Simulation summary

formula	space group	theory	volume per atom [Å³/atom]	lab value
RhIn2	Fddd	r²SCAN	19.8	-
orthorhombic ScFeSi	Pnma	r²SCAN	15.4	-
ZrHgCdIn	Pmmm	GGA-PBE	21.8	-
PrCo2Ga7	I4/mmm	r²SCAN	17.1	-
trigonal Na2IrB	P-3m1	r²SCAN	19.8	-
hexagonal YPtSn	P-62m	r²SCAN	21.6	-
hexagonal Zr2WB6	P6/mmm	r²SCAN	9.7	-
trigonal NaAgSc2O4	P-3m1	HSE06	12.7	-
monoclinic CuTe2Br	P2_1/c	r²SCAN+rVV10	28.8	volume = 28.44 Å³/atom (diffraction)
rhombohedral V6Au4Al2C3	R-3m	r²SCAN	13.2	-
triclinic NaLi3SiO4	P1	LDA	9.6	NaLi3SiO4 (I41/a): volume = 10.20 Å³/atom (293 K, diffraction)
orthorhombic AcB4O6N	Pmn2_1	r²SCAN	8.7	-
trigonal Li3LaSb2	P-3m1	r²SCAN	23.2	-
monoclinic GaAlS3	C2/m	r²SCAN+D4	18.7	-
Ta2NbPb	P4/nmm	r²SCAN+rVV10	20.8	-
monoclinic LaGaBr4Cl2	P2	HSE06	36.9	-
wolframite InTaO4	P2/c	r²SCAN	12.1	volume = 11.98 Å³/atom (diffraction)
orthorhombic ThFeC2	Amm2	r²SCAN	13.4	-
Lu3InSe6	Fdd2	GGA-PBEsol	26.1	-
trigonal germanium selenide (GeSe)	P-3m1	r²SCAN+D4	29.3	GeSe (Pnma): volume = 22.57 Å³/atom (diffraction)
rhombohedral TlPd2Se3	R-3m	GGA-PBEsol	23.0	-
cubic Ir2Sb	Fd-3m	GGA-PBE	18.1	-
Sc2Pt	P-62m	r²SCAN	20.4	Sc2Pt (Pnma): volume = 20.24 Å³/atom (diffraction)
monoclinic Ta5Ni6Sn6	Cm	r²SCAN	18.3	-
Hg2PdCl7	P-1	r²SCAN+rVV10	25.0	-
Zr2Sn	I4/mmm	r²SCAN	22.8	-
BaZnCl4	Pnna	r²SCAN	28.8	BaZnCl4 (Pbcn): volume = 28.37 Å³/atom (diffraction)
monoclinic In(TeO3)Cl	P2_1/c	HSE06+D3	16.1	volume = 16.45 Å³/atom (293 K, diffraction)
Sr2ScSn2	Cmcm	r²SCAN	32.9	-
Ag3NbS4	P-43m	r²SCAN+rVV10	26.8	-
CrB-type ThIr	-	GGA-PBEsol	22.7	-
Ti3Pt11H2	C222	r²SCAN	13.7	-